With r2SCAN, we obtain for RhTa (P4/nmm) a lattice constant a of 3.258 Å and a lattice constant c of 6.038 Å.
Calculations on neutral C in an interstitial position (Cᵢ) in Ga₂Pt₃Mg₂ (R-3m) (pure-element reservoirs, 28-atom supercell) with mBEEF (remark: doubtful: it includes the strain energy of another functional's geometry) yield a defect formation energy of 3.65 eV.
Calculations on Pd₃MoHf₄ (P4/mmm) with r²SCAN+SOC yield a density of states within about 0.2 eV of the Fermi level of 0.831 states/eV per atom.
With HSEsol, we obtain for MgRhIn2 (Cmcm) a density of states within about 0.2 eV of the Fermi level of 0.292 states/eV per atom.
With TM, we obtain for a (10-10)-oriented slab of Pt₂Fe (~15 Å thick) a net moment of 1.32 μB/atom.
With TASK, we obtain for lanthanum vanadate (LaVO₄) (P2₁/c) a calculated widest gap near the Fermi level of 4.417 eV and a calculated gap between filled and empty levels of 4.417 eV. Experimentally, LaVO4 (P21/c) has an optical gap of 3.4 eV (roughly, from a Tauc plot that assumes an indirect gap, at room temperature, by diffuse reflectance, on a polycrystal).
Calculations on Cd₄S₃Se (P-4m2) with LDA yield a calculated widest gap near the Fermi level of 0.689 eV and a calculated gap between filled and empty levels of 0.689 eV.
Calculations on ZrPd6Sb (P4/mmm) with SCAN+rVV10 yield a calculated band gap of 0.00 eV.
Calculations on a sheet of ZrSnSe4 (Cmc21) (1 layer) with rVV10 yield an energy of formation of -0.70 eV/atom.
With PBEsol0, we obtain for Ni substituting for Cd in CdSiP2 (I-42d) (1 in 10) (remark: doubtful) a calculated widest gap near the Fermi level of 1.638 eV. Measurements on undoped CdSiP2 (chalcopyrite, I-42d) find a band gap of 2.2 eV (0 K).
Calculations on a (100)-oriented surface of trititanium aluminide (Ti₃Al) (I4/mmm) (3.9 Å thick film) with HSE12s yield a density of states within about 0.2 eV of the Fermi level of 0.986 states/eV per atom.
Calculations on Nb replacing Ta (NbTa) in Pt₂MnTa (P4/mmm) (1 out of 8) with TM (remark: doubtful: it includes the strain energy of another functional's geometry) yield a substitution energy of 0.08 eV.
Calculations on Rh replacing Zr (RhZr) (8-fold site) in Zr₃GeO₈ (I-42m) (1 out of 6) with optB86b-vdW (remark: doubtful: it includes the strain energy of another functional's geometry) yield a substitution energy of 11.29 eV.
Calculations on a (100)-oriented surface of NiHf₄Ge (I422) (6.5 Å thick film) with PBEsol yield a density of states within about 0.2 eV of the Fermi level of 1.026 states/eV per atom.
With PET-OMat-S (machine-learned potential), we obtain for Ni replacing Rh (NiRh) in Al₂RhRu (Fm-3m) (1 out of 8) a substitution energy of 0.73 eV.
With PBEsol, we obtain for a (100)-oriented surface of CaBa₂B₂S₆ (C2/m) (14.9 Å thick film) an electron affinity of 2.39 eV.
With HSE06, we obtain for Co replacing Ru (CoRu) in Ga₃Ru₂Ca (Cmcm) (1 out of 8) a substitution energy of 0.98 eV.
Calculations on Ag₃SbO₄ (P-43n) with PBEsol yield a density of states within about 0.4 eV of the Fermi level of 0.398 states/eV per atom and a highest zone-centre vibration of the computed cell of 628.5 cm⁻¹.
With HISS, we obtain for Au₂Ir₆TaY₇ (I4/mmm) (middle one of the dopant pairs) (remark: doubtful: it includes the strain energy of another functional's geometry) an interaction energy of the pair (negative for attraction) of 0.089 eV.
Calculations on InCsBr₃ (P-1) with PET-OMAD-S (machine-learned potential) yield a shear modulus (Hill average) of 4.59 GPa, a Young's modulus (Hill average) of 11.80 GPa, a Poisson's ratio (Hill average) of 0.286, a longitudinal speed of sound in a polycrystal of 1.985 km/s, a transverse speed of sound in a polycrystal of 1.086 km/s and an elastic Debye temperature of 104.0 K.
With PBEsol, we obtain for a neutral Ti vacancy in K2TiRuO6 (Fm-3m) (40-atom cell) a density of states within about 0.4 eV of the Fermi level of 0.255 states/eV per atom.
Calculations on a (010)-oriented surface of sodium peroxide (NaO) (Immm) (4.8 Å thick film) with LDA (remark: doubtful: it includes the strain energy of another functional's geometry) yield a surface energy of 0.52 J/m2.
Calculations on Li2BaCaP2 (P-3m1) with r²SCAN+SOC (remark: doubtful: it includes the strain energy of another functional's geometry) yield an energy of formation of -1.15 eV/atom.
With PBEsol, we obtain for CaNi4O8 (R-3m) (remark: doubtful: the moment doesn't fit the electron count, so bands are partly filled on this k-mesh) a density of states within about 0.4 eV of the Fermi level of 0.614 states/eV per atom, a spin polarisation near the Fermi level of 32.69 % and a largest spin moment on one atom of 1.236 μB.